{"formula": "K2Sr(CO3)2", "sg": "R-3m", "xc": "r²SCAN+rVV10", "calculated electronic band gap [eV]": 4.44}
{"formula": "Bi16TaNb15O64", "sg": "P1", "xc": "HSE06", "calculated electronic band gap [eV]": 3.93}
{"formula": "CaPbAl4O8", "sg": "P21", "xc": "HSE06", "calculated electronic band gap [eV]": 5.10}
{"formula": "V4Ge2C", "sg": "P-62m", "xc": "r2SCAN", "calculated electronic band gap [eV]": 0.00}
{"formula": "AgZn2AlS4", "sg": "I-42m", "xc": "DD-RSH-CAM with spin-orbit coupling", "calculated electronic band gap [eV]": 3.80}
{"formula": "YTi2N2", "sg": "Immm", "xc": "r2SCAN", "calculated electronic band gap [eV]": 0.00}
{"formula": "Zr26FeP27", "sg": "Fm-3m", "xc": "r2SCAN", "calculated electronic band gap [eV]": 0.00}
{"formula": "BaSiN2", "sg": "Cmce", "xc": "HSE06", "calculated electronic band gap [eV]": 4.12, "measured": "band gap 4.1 eV (powder, diffuse reflectance)"}